Calculated properties

LaAuSn in P63/mmc
functional: OFR2
density of states within about 0.2 eV of the Fermi level: 0.447 states/eV per atom

AsSCl in P3m1
functional: rev-vdW-DF2
density: 3.516 g/cm³
mean distance to the nearest neighbour: 2.560 Å
lattice constant a: 3.620 Å
lattice constant c: 5.927 Å
mean distance from the As site to its 6 nearest neighbours: 2.596 Å

Al6Si5 in R-3c
functional: evGW0@r²SCAN
theoretical smallest direct gap: 1.221 eV

ordered BiAsS0.5Te2.5 in R3m
functional: r²SCAN+rVV10
lowest optical phonon at the zone centre (negative if imaginary): 15.04 cm⁻¹

Hg2Be4S3Se3 in P3m1
functional: r²SCAN+D4
mean electron mass: 0.25 m_e

AgZr2Sn in I4/mmm
functional: MACE-MPA-0 (machine-learned potential)
lowest optical phonon at the zone centre (negative if imaginary): 101.3 cm⁻¹

ScCu2GaO4 in P-3m1, +0.75% (0001) biaxial strain
functional: DFT (r2SCAN)
remark: without LO-TO splitting
top optical phonon: 754 cm-1

L10 MnPd in P4/mmm
functional: hybrid DFT (HSE06)
volume: 15.5 Å³/atom
experiment: volume 14.84 Å³/atom (diffraction)